First-principles data

formula  symmetry  system  lab value  method  remark  result
FeCoAl12  Amm2  neutral Al vacancy (next to 10 Al and 1 Co), 28-atom cell  -  DFT-PBEsol  -  density of states N(E) averaged over approximately E_F ± 0.4 eV 0.347 states/eV per atom
V3Cr4  R3m  Ta at the vanadium position (site 1 of 3), 1/12 substitution  -  DFT-PBEsol  -  density of states N(E) averaged over approximately E_F ± 0.4 eV 0.826 states/eV per atom
double perovskite Ba2FeWO6  Fm-3m  -  Ba2FeWO6 (I4/m): ordered moment = 3.49 μB (for Fe, 10 K, neutron powder diffraction)  DFT-PBEsol  -  density of states N(E) averaged over approximately E_F ± 0.4 eV 0.257 states/eV per atom; spin polarization P close to the Fermi level -99.68 %; maximum site-projected spin moment 3.583 μ_B
Y4As2SbBi  P2/m  -  -  DFT-HSE06  -  density of states N(E) averaged over approximately E_F ± 0.4 eV 0.104 states/eV per atom
Ba2CaRuO6  I4/m  -  -  MS1  not the ground state  density of states N(E) averaged over approximately E_F ± 0.4 eV 0.338 states/eV per atom; spin polarization P close to the Fermi level 96.29 %; maximum site-projected spin moment 1.359 μ_B
ZrTa2Ru4Ga  C2/m  -  -  mTASK  -  density of states N(E) averaged over approximately E_F ± 0.4 eV 0.570 states/eV per atom
famatinite (Cu3SbS4)  -  -  -  DFT-HSE06  -  density of states N(E) averaged over approximately E_F ± 0.4 eV 0.065 states/eV per atom
SrCa2Zn9  C2/m  Na substituting for Ca, 1 in 6  -  r2SCAN+D3(BJ)-ATM  -  density of states N(E) averaged over approximately E_F ± 0.4 eV 0.374 states/eV per atom
FeIr7  I4/mmm  -  -  TM  -  density of states N(E) averaged over approximately E_F ± 0.4 eV 0.915 states/eV per atom; maximum site-projected spin moment 2.914 μ_B
Pd5CuAs  P4/mmm  Al at the As position, 1/4 substitution  -  DFT-r2SCAN  -  density of states N(E) averaged over approximately E_F ± 0.4 eV 0.587 states/eV per atom
Nb3V3Mo6Si4  P1  -  -  DFT-PBEsol  -  density of states N(E) averaged over approximately E_F ± 0.4 eV 0.491 states/eV per atom; mixing enthalpy with respect to R32 V3Mo3Si2 and R32 Nb3Mo3Si2 23.38 meV per atom
Sr2MgIr3Sb4  C222  Pd at the Ir position (4-fold site), 1/9 substitution  -  mBEEF  -  density of states N(E) averaged over approximately E_F ± 0.4 eV 0.454 states/eV per atom
Sc2GeTe  R3m  Sb substituting for Te, 1 in 7  -  DFT-PBEsol  -  density of states N(E) averaged over approximately E_F ± 0.4 eV 0.425 states/eV per atom
Cr6AlP  Pm-3  Bi substituting for P, 1 in 4  -  DFT-HSE06  -  density of states N(E) averaged over approximately E_F ± 0.4 eV 0.492 states/eV per atom
InGaNAs  Pmm2  neutral Ga vacancy, periodic cell with 32 atoms  -  DFT-HSE06  -  density of states N(E) averaged over approximately E_F ± 0.4 eV 0.133 states/eV per atom
Ti3Fe3AsP2  P-62m  -  -  BLYP  -  density of states N(E) averaged over approximately E_F ± 0.4 eV 0.759 states/eV per atom